{"formula": "In3AlCd2Se8", "sg": "R-3m", "xc": "r2SCAN meta-GGA", "mean atomic volume [Å³/atom]": 26}
{"formula": "Mo2WS2Se2Te2", "sg": "P3m1", "case": "(0001)-plane biaxial strain: -2%", "xc": "rVV10", "mean atomic volume [Å³/atom]": 22}
{"formula": "Al3GaAs2P2", "sg": "Pm", "case": "[010] axis strained uniaxially by -1.5%", "xc": "GFN1-xTB (tight binding)", "mean atomic volume [Å³/atom]": 22}
{"formula": "WSBr4", "sg": "P-1", "xc": "r²SCAN+D3(BJ)", "mean atomic volume [Å³/atom]": 29, "measured": "WSBr4 (P21/c): volume = 29.21 Å³/atom (diffraction)"}
{"formula": "Ni4Y3Ge4", "sg": "Immm", "xc": "HSE06 hybrid DFT", "mean atomic volume [Å³/atom]": 17}
{"formula": "C6H4F8N2O6", "sg": "P-1", "xc": "r²SCAN+D3(BJ)", "mean atomic volume [Å³/atom]": 11, "measured": "volume = 11.69 Å³/atom (293 K, diffraction)"}
{"formula": "Mo2Sr2CP2", "sg": "C2/m", "xc": "DFT (PBEsol)", "mean atomic volume [Å³/atom]": 19}
{"formula": "Sc2OS2", "sg": "P4/nmm", "case": "(001)-plane biaxial strain: +1.2%", "xc": "TM", "mean atomic volume [Å³/atom]": 17}
{"formula": "CaAuGa6", "sg": "P4/mmm", "case": "-1.5% biaxial strain in the (001) plane", "xc": "DFT (PBEsol)", "mean atomic volume [Å³/atom]": 19}
{"formula": "Bi2Sn2Ag3Cu3", "sg": "Pm", "xc": "DFT-LDA", "mean atomic volume [Å³/atom]": 19}
{"formula": "Kr", "sg": "Fm-3m", "case": "(111)-plane biaxial strain: +2%", "xc": "rVV10", "mean atomic volume [Å³/atom]": 43}
{"formula": "SnSSe", "sg": "Pccm", "xc": "r²SCAN+D3(BJ)", "mean atomic volume [Å³/atom]": 31}
{"formula": "L12 Ga3Sc", "xc": "MACE-MPA-0 (machine-learned potential)", "mean atomic volume [Å³/atom]": 18, "measured": "volume = 17.17 Å³/atom (diffraction)"}
{"formula": "MoFeCoGe", "sg": "F-43m", "xc": "DFT-LDA", "mean atomic volume [Å³/atom]": 12}
{"formula": "BaF2", "sg": "P4/nmm", "xc": "PET-OMat-S (machine-learned potential)", "mean atomic volume [Å³/atom]": 19, "measured": "BaF2 (Fm-3m): volume = 19.86 Å³/atom (diffraction)"}
{"formula": "Ru2ScP2", "sg": "I4/mmm", "xc": "OFR2", "mean atomic volume [Å³/atom]": 15}